DFT results

tetragonal Mo2Si [#140] | r2SCAN | calculated energy gap 0.00 eV
tetragonal KMgBi [#129] | HSE06 | calculated smallest direct gap 0.98 eV | calculated E_gap with SO coupling 0.37 eV [measured: band gap 0.02 eV (single crystal, 5.2 K, scanning tunnelling spectroscopy)]
monoclinic AgHgBr3 [#11], (011) facet | r2SCAN+D4 (remark: perhaps lowered by a distortion) | surface formation energy 0.18 J m-2
monoclinic In5As3Se3 [#8], (001) facet | r2SCAN+rVV10 (remark: may be polar) | surface formation energy 0.70 J m-2
rhombohedral BiInS2 [#166], (10-14) facet | r2SCAN+rVV10 (remark: perhaps lowered by a distortion) | surface formation energy 0.35 J m-2
hcp Zn [P63/mmc], no spin | r2SCAN | formation enthalpy 0.00 eV atom⁻¹
orthorhombic SrAl2SiO3N2 [#19] | r2SCAN | static ε_r 10.6
orthorhombic IrSi, phosphorus in an interstitial position | r2SCAN (remark: with one Si atom pushed out of its site, with the framework broken) | binding energy of a single interstitial P atom -1.41 eV
brannerite-type CdV2O6 [#12] | r2SCAN | density 4.80 g cm⁻³ | energy relative to competing phases -12 meV per atom | cohesion energy 5.35 eV atom⁻¹ [measured: density 4280 kg/m³]
rhombohedral Ba2MgB6O12 [#148] | r2SCAN+rVV10 | B_0 74 GPa
CuAsSe [Pnma] | r2SCAN+rVV10 | density 5.70 g cm⁻³ | energy relative to competing phases -29 meV per atom | cohesion energy 3.46 eV atom⁻¹ | D(E_F) 0.09 per eV per atom [measured: CuAsSe (Pbcn): density 5.5 g/cm³ (single crystal, measured density)]
rhombohedral Ba2ZnTeO6 [#166], (01-12) facet | r2SCAN | ionization potential 4.66 eV
Cs2LiGaP2 [Ibam] | HSE06 | calculated smallest direct gap 2.08 eV
zircon-type TmVO4 | r2SCAN | B_0 153 GPa
orthorhombic CaTi2N3 [#71], (011) facet | r2SCAN | vacuum work function 1.41 eV
Ag2MgGeO4 [I-4] | HSE06 | calculated smallest direct gap 2.18 eV
monoclinic Cd2ZnTe3 [#9] | HSE06 | formation enthalpy -0.60 eV atom⁻¹
hexagonal Sc5MgIn3 [#193] | r2SCAN (remark: the magnetic order is undecided) | maximum local moment m_max 0.39 Bohr magnetons | spontaneous magnetization 0.00 T | abs((N_↑ − N_↓)/(N_↑ + N_↓)) at E_F 0.00 % | lowest energy among non-FM spin configurations, referenced to FM -2 meV per magnetic atom
monoclinic WIn15Sb8P8 [#5] | r2SCAN+rVV10 | volume per atom 29.4 Å³/atom
tetragonal Ba3GeO5 [#140], (101) facet | r2SCAN | ionization potential 4.31 eV
orthorhombic CdAsP [#24] | HSEsol | volume per atom 23.0 Å³/atom
1T-MnSe2 | r2SCAN (remark: the magnetic order is undecided) | maximum local moment m_max 3.31 Bohr magnetons | spontaneous magnetization 0.53 T | abs((N_↑ − N_↓)/(N_↑ + N_↓)) at E_F 98 % | lowest energy among non-FM spin configurations, referenced to FM 4 meV per magnetic atom [measured: MnSe2 (P-3m1): saturation moment per atom 1.3 μB (monolayer, film, approximate, MBE-grown on GaSe-seeded GaAs); MnSe2 (pyrite, Pa-3): ordered moment 5 μB (for Mn)]
tetragonal CoGa2 [#123], Pt at infinite dilution | r2SCAN | Pt solution enthalpy -0.69 eV | solution energy of Pt referenced to its chemical potential at saturation 0.73 eV | V(cell with one Pt solute) − V(pristine cell) 2.5 Å³
CdSnAsP [Cc] | derived from HSE06, and from the study of doping limits (r2SCAN+rVV10, against HSE06's band edges) | Fermi energy range ΔE_F between the two doping limits 1.23 eV
MnGeBr4 [C2/m] | r2SCAN+U+rVV10 | density 4.40 g cm⁻³ | energy relative to competing phases 10 meV per atom
orthorhombic U3Fe2Ge7 [#65], neutral vacancy on the iron sublattice | r2SCAN | change in net spin moment caused by a single vacancy 1.19 Bohr magnetons
δ′-SrSiO3 [P21/c], interstitial Fe | r2SCAN, against HSE06's band edges | donor transition level below the conduction band minimum 1.62 eV | acceptor level position above E_v 5.22 eV | deepest defect level measured from the nearest band edge 2.96 eV
tetragonal Sc4CoRu3 [#139], (100) facet | r2SCAN (remark: on (100), next to Ru and Sc) | final-state energy for H2 dissociation onto adjacent sites (r2SCAN) -2.31 eV
tetragonal FePd4 [#87], (121) facet | r2SCAN | E_ad (intact H2O, r2SCAN) -0.57 eV
trigonal Ti9O2N4 [#165] | r2SCAN | density 5.17 g cm⁻³ | energy relative to competing phases 42 meV per atom | cohesion energy 6.30 eV atom⁻¹ | D(E_F) 0.42 per eV per atom
cubic Cs12Au6Sn [#204] | r2SCAN (remark: without spin-orbit coupling) | calculated energy gap 0.00 eV
tetragonal Hg2Cd2ZnTe5 [#119] | HSE06 | calculated smallest direct gap 0.81 eV | calculated E_gap with SO coupling 0.52 eV